Simulation summary

hybrid DFT (HSE06) run on Hg₃SnSTe₃ (P3m1) finished: computed energy band gap = 0.00 eV
DFT-LDA run on Ag₃Au₂ (R-3m) finished: average volume per atom = 16.4 Å³/atom
DFT (PBEsol) run on Al₄AuCuZr₆ (I4/mmm) (remark: without LO-TO splitting) finished: ω_max(Γ) = 314 cm^-1
PET-OMat-S (machine-learned potential) run on Ga5InN6 (Pmm2) finished: modulus of rigidity (Hill average) = 95.10 GPa, VRH-averaged elastic modulus E = 236.8 GPa, Poisson's ratio from the Hill-averaged bulk and shear moduli = 0.245, empirically predicted hardness HV = 14.36 GPa, polycrystalline longitudinal elastic wave velocity vl = 6.794 km/s, aggregate shear-wave velocity VS = 3.947 km/s
PBEsol+SOC run on Al₃Co₄Ti (I4/mmm), under 9 GPa pressure finished: magnetization M = 0.07 Bohr magnetons per atom
hybrid DFT (HSE06) run on GaAgMgBa (R3m), under uniaxial strain of +2.4% in the [0001] direction finished: computed energy band gap = 0.00 eV
PET-OMat-S (machine-learned potential) run on ordered InSn₀.₅Ge₀.₅Se₂ (P2/m) finished: average volume per atom = 25.6 Å³/atom
MACE-MPA-0+D3(BJ) (machine-learned potential) run on C₂N₂Se (Cmce), under 2 GPa pressure (remark: doubtful: it relaxed to a cell whose proportions differ from the given one's by over 8%) finished: average volume per atom = 19.4 Å³/atom; vs expt.: C2N2Se (Pbca) at ambient pressure: volume 20.38 Å³/atom (diffraction)
hybrid DFT (HSE06) run on Sn₃Te (P4/mmm) (remark: doubtful) finished: DOS near EF (about ±0.2 eV) = 0.370 states/eV per atom, mean Fermi velocity ⟨vF⟩ = 9.866 10⁵ m/s
SevenNet-l3i5 (machine-learned potential) run on Mn₂ScP₂ (I4/mmm) (remark: doubtful: it relaxed to a cell whose proportions differ from the given one's by over 8%) finished: minimum optical phonon frequency ω_min at the Γ point (imaginary modes negative) = 146.1 cm^-1
hybrid DFT (HSE06) run on HoPo (holmium polonide) (I4/mmm), under biaxial strain of +3% in the (001) plane (remark: doubtful: the cells may be in different spin or electronic states, so their differences needn't come from the stated change) finished: magnetization M = 0.00 Bohr magnetons per atom
HSEsol+SOC run on Al₆Ag₂CoRu (P3m1), under biaxial strain of -3.6% in the (10-10) plane finished: DOS near EF (about ±0.2 eV) = 0.271 states/eV per atom, ΔE vs. the undeformed cell = 34.00 meV/atom, average in-plane stress (tensile positive) = -10.02 GPa
rSCAN run on PbS (Pm-3m) finished: DOS near EF (about ±0.2 eV) = 0.243 states/eV per atom, mean Fermi velocity ⟨vF⟩ = 3.836 10⁵ m/s
MACE-MPA-0 (machine-learned potential) run on Ni₄PdIrGe₄Si₂ (I4mm), under biaxial strain of +0.8% in the (100) plane finished: average volume per atom = 14.1 Å³/atom
DFT (PBEsol) run on Ru₅Ir (Cmmm) finished: average volume per atom = 13.5 Å³/atom
DFT-LDA run on PbCuF₆ (P3) (remark: doubtful: it includes the strain energy of another functional's geometry) finished: relative energy E_rel (reference: R-3 ordering) = 15.58 meV/atom